{"formula": "intermetallic Zr₂VRh", "sg": "P4/mmm", "xc": "r2SCAN", "mean density of states in a window of roughly ±0.2 eV centred on EF [states/eV per atom]": 1.083, "mean Fermi speed [10⁵ m/s]": 3.180}
{"formula": "intermetallic W₂Nb", "sg": "Cmmm", "xc": "vdW-DF-cx", "mean density of states in a window of roughly ±0.2 eV centred on EF [states/eV per atom]": 0.447}
{"formula": "intermetallic BaCd₂AuZn", "sg": "I4mm", "xc": "PET-MAD-S 1.6 (machine-learned potential)", "arithmetic mean of the Voigt and Reuss shear moduli [GPa]": 15.16, "aggregate Young's modulus Y (VRH) [GPa]": 41.25, "C11 [GPa]": 65.29, "C12 [GPa]": 34.37, "C13 [GPa]": 46.01, "C33 [GPa]": 61.92}
{"formula": "β-InSe", "sg": "P6₃/mmc", "case": "ε_[11̄00] = +2%, uniaxial", "xc": "r2SCAN+D3(BJ)", "remark": "without LO-TO splitting", "top zone-centre optical mode [cm⁻¹]": 226, "experiment": "unstrained InSe (P63/mmc): highest zone-centre phonon = 226.7 cm⁻¹ (single crystal, Raman)"}
{"formula": "cubic perovskite BaMoO₃", "sg": "Pm3̄m", "case": "ε_[111] = -1%, uniaxial", "xc": "HSE12s+SOC", "lowest zone-centre optic mode frequency (negative when imaginary) [cm⁻¹]": 147.1}
{"formula": "beryllium telluride (BeTe)", "sg": "P4₂/mnm", "case": "pressurized to 1 GPa", "xc": "r2SCAN", "atomic volume [Å^3/atom]": 23.4}
{"formula": "GeS₂", "sg": "P4₂/nmc", "case": "shear strain of +3.6% between the [100] and [001] directions", "xc": "r2SCAN+D3(BJ)", "calculated lowest direct bandgap [eV]": 1.781}
{"formula": "GaB2N2P", "sg": "I-4m2", "case": "-1% biaxial strain in the (110) plane", "xc": "HSE06", "calculated lowest direct bandgap [eV]": 1.914}
{"formula": "Ti3MnFe2", "sg": "P4/mmm", "case": "at 4 GPa", "xc": "r2SCAN", "atomic volume [Å^3/atom]": 12.6}
{"formula": "zinc-blende GaN", "case": "+2.25% [111] uniaxial strain, lateral dimensions fixed", "xc": "PBEsol", "calculated lowest direct bandgap [eV]": 1.535, "experiment": "unstrained GaN (cubic, F-43m): band gap = 3.3 eV"}
{"formula": "GaAl₅SbAs₅", "sg": "P3m1", "xc": "HSE06", "atomic volume [Å^3/atom]": 24.0}
{"formula": "NbSi₂C₃", "sg": "I4̄m2", "xc": "r2SCAN", "C33 [GPa]": 321.9, "C44 [GPa]": 91.46, "polycrystalline Poisson's ratio ν (Hill average)": 0.314, "polycrystalline P-wave velocity [km/s]": 8.605, "polycrystalline transverse sound velocity [km/s]": 4.483, "θD from elastic constants [K]": 658.5}